Calculations on cubic SrSnO3 in Pm-3m with revTPSS yield a calculated electronic band gap of 1.32 eV. When SrSnO3 (Pnma) is measured, the optical gap is 3.88 eV (298 K, direct allowed, undoped sample, UV-visible absorption).
Calculations on MoW$_3$S$_2$Te$_6$ in Pm, No. 6 (-1.2% strain applied along the [100] axis) with r2SCAN+D3(BJ) yield a calculated electronic band gap of 0.00 eV.
With DFT-r2SCAN, we obtain for TaVS5 in Pm (at 12 GPa) a calculated electronic band gap of 0.00 eV.
With DFT-PBE, we obtain for In7Bi in P-6m2 a calculated electronic band gap of 0.00 eV.
With RPBE, we obtain for Pt3PdGeSi3 in Pm (+0.8% biaxial strain in the (001) plane) a calculated electronic band gap of 0.00 eV.
With DFT-PBEsol, we obtain for YAlTaNbO8 in P2 (+2% uniaxial strain along [010]) a calculated electronic band gap of 3.32 eV.
With HSE06@PBE, we obtain for Zr$_2$PbBaO$_6$ in Amm2, No. 38 (under biaxial strain of -1.2% in the (001) plane) (remark: doubtful: the step to a band edge, which was taken from another method's bands, may not hold here) a calculated electronic band gap of 4.79 eV.
With DFT-r2SCAN, we obtain for SnSi$_3$O$_8$ in Fmm2, No. 42 a calculated electronic band gap of 4.22 eV.
With rev-vdW-DF2, we obtain for PbSnAs2 in R3m (remark: doubtful: the gap is so narrow that the bands may be crossed or inverted) a calculated electronic band gap of 0.05 eV.
Calculations on YF3 in Pm-3m with PBE0 yield a calculated electronic band gap of 10.07 eV.
Calculations on SnSi$_5$ in C2/m, No. 12 with DFT (LDA) yield a calculated electronic band gap of 0.00 eV.
Calculations on Si5C4Ge in Imm2 (-3% uniaxial strain along [010]) with DFT-r2SCAN yield a calculated electronic band gap of 0.00 eV.
Calculations on a sheet of WS2 (-2% biaxial strain in its plane) with DFT-HSE06 yield a calculated electronic band gap of 2.50 eV.
With DFT-HSE06, we obtain for α-cristobalite GeO$_2$ in P4$_1$2$_1$2, No. 92 (under biaxial strain of -2.4% in the (001) plane) a calculated electronic band gap of 4.98 eV. Measurements on unstrained GeO2 (rutile, P42/mnm) find a band gap of 4.68 eV.
With DFT-PBE, we obtain for beta-NaFeO2-type MgSiN$_2$ (under biaxial strain of -3% in the (100) plane, other dimensions fixed) a calculated electronic band gap of 4.66 eV. In the lab, unstrained MgSiN2 (wurtzite-type superstructure, orthorhombic, Pna21) shows a band gap of 5.6 eV (powder, X-ray absorption and emission spectroscopy).
Calculations on In$_2$GaPAs$_2$ in P3m1, No. 156 with HSEsol yield a calculated electronic band gap of 0.69 eV.
Calculations on Te$_2$V$_2$O$_9$ in Fdd2, No. 43 (under biaxial strain of +3% in the (001) plane, other dimensions fixed) with DFT-PBEsol yield a calculated electronic band gap of 2.14 eV. As measured, unstrained Te2V2O9 (Fdd2) has a band gap of 2.0 eV (single crystal, absorption edge).
Calculations on SnInAg$_5$Sb in Pmm2, No. 25 (under biaxial strain of -1.5% in the (001) plane) with DFT-PBE yield a calculated electronic band gap of 0.00 eV.
Calculations on ZnMgSe$_2$ in P$\bar{4}$m2, No. 115 with DFT-r2SCAN yield a calculated electronic band gap of 2.31 eV.
With DFT-PBEsol, we obtain for CuCoSi$_2$ in Pmn2$_1$, No. 31 (under biaxial strain of -1.5% in the (100) plane) a calculated electronic band gap of 0.00 eV.
With DFT-PBEsol, we obtain for GaScO3 in R-3 (on the lattice of GaAlO3) a calculated electronic band gap of 4.84 eV.
With DFT-r2SCAN, we obtain for wurtzite BP in P6$_3$mc, No. 186 a calculated electronic band gap of 1.27 eV. As measured, BP (adamantine, F-43m) has a band gap of 2.0 eV (300 K).
Calculations on Mg$_2$BaP$_2$ in P$\bar{3}$m1, No. 164 (under biaxial strain of +1.5% in the (0001) plane) with GW (G0W0@PBEsol) yield a calculated electronic band gap of 1.81 eV.
With PBE+D3, we obtain for K$_4$HI$_3$ in P4/mmm, No. 123 (fixed K$_4$HBr$_3$ cell) a calculated electronic band gap of 3.66 eV.
Calculations on hexagonal InVP₂Br₂ in No. 187 (+1% (0001) biaxial strain, out-of-plane dimension fixed) with SCAN yield a calculated electronic band gap of 0.00 eV.
Calculations on Ga$_3$N$_2$P in P6$_3$mc, No. 186 (at 1.5 GPa) with RPBE+SOC yield a calculated electronic band gap of 0.00 eV.
With DFT-PBEsol, we obtain for a 2D sheet of ReMoS$_3$Se (uniaxially strained by +0.75% along a shortest lattice vector) a calculated electronic band gap of 0.00 eV.
With DFT-PBE, we obtain for tetragonal TiBaO$_3$ (under biaxial strain of +1.6% in the (110) plane) a calculated electronic band gap of 1.81 eV. When unstrained TiBaO3 (perovskite, P4mm) is measured, the band gap is 3.3 eV (approximate).
With GW (G0W0@PBE), we obtain for ZrHfN$_2$F$_2$ in P$\bar{4}$m2, No. 115 (+2% strain applied along the [110] axis) a calculated electronic band gap of 4.62 eV.
Calculations on Li$_2$TeO$_4$ in Cmcm, No. 63 with HSE06@PBE yield a calculated electronic band gap of 3.83 eV.
With r2SCAN+rVV10, we obtain for HfSnS2Se2 in P3m1 (+3% biaxial strain in the (0001) plane) a calculated electronic band gap of 0.93 eV.
With DFT-HSE06, we obtain for a 2D sheet of GaIn$_5$Te$_4$Se$_2$ (biaxial in-plane strain ε = +3%) a calculated electronic band gap of 1.81 eV.